First-principles data

| Compound | Symmetry | System | Theory | Result | measured |
|---|---|---|---|---|---|
| CeCdCuO4 | I4mm | - | r²SCAN | a-axis lattice constant 3.875 Å; cell length c 11.69 Å; mass per unit volume 7.193 g/cm³; nearest-neighbor distance averaged over all atoms 2.119 Å; min. Cu–1NN distance 1.941 Å; maximum first-shell bond length around copper 1.941 Å | - |
| m-lithium zirconate | - | -1.5% (001) biaxial strain | PBE | a-axis lattice constant 5.364 Å; b 8.941 Å; cell length c 5.451 Å; mass per unit volume 4.189 g/cm³; nearest-neighbor distance averaged over all atoms 2.075 Å; min. Li–1NN distance 2.053 Å | Li2ZrO3 (C2/c): a = 5.422, b = 9.022, c = 5.419 Å (neutron powder diffraction, on the paper's own axes); unstrained Li2ZrO3 (C2/c): density 4.15 g/cm³ |
| Cd2AsBr | P3m1 | - | PBEsol | a-axis lattice constant 4.443 Å; cell length c 7.133 Å; mass per unit volume 5.170 g/cm³; nearest-neighbor distance averaged over all atoms 2.629 Å; min. Cd–1NN distance 2.538 Å; maximum first-shell bond length around cadmium 2.572 Å | - |
| K4NiCr2O6 | C2/m | - | PBE+U | a-axis lattice constant 9.200 Å; b 6.295 Å; cell length c 8.112 Å; β angle of the conventional unit cell 92.10 ° | - |
| FeCoNi2 | Pmm2 | - | PBE | a-axis lattice constant 3.541 Å; b 3.547 Å; cell length c 7.084 Å; mass per unit volume 8.666 g/cm³; nearest-neighbor distance averaged over all atoms 2.492 Å | - |
| tantalum disulfide | - | free-standing 2D crystal | PBEsol | a-axis lattice constant 3.330 Å; nearest-neighbor distance averaged over all atoms 2.461 Å; height difference Δz between the highest and lowest atoms 3.071 Å | - |
| double perovskite strontium magnesium tungstate | I4/m | -1.2% (001) biaxial strain | PBE | a-axis lattice constant 5.559 Å; cell length c 8.131 Å; mass per unit volume 6.335 g/cm³; nearest-neighbor distance averaged over all atoms 2.083 Å; min. W–1NN distance 1.930 Å; maximum first-shell bond length around tungsten 1.950 Å | unstrained Sr2MgWO6 (I4/m): a = 5.588, c = 7.949 Å (295 K, X-ray diffraction) |
| ordered Cd0.5Zn0.5Se | P3m1 | -0.5% (0001) biaxial strain | PBEsol | a-axis lattice constant 4.108 Å; cell length c 6.864 Å; mass per unit volume 5.558 g/cm³; nearest-neighbor distance averaged over all atoms 2.490 Å; min. Se–1NN distance 2.438 Å; maximum first-shell bond length around selenium 2.624 Å | - |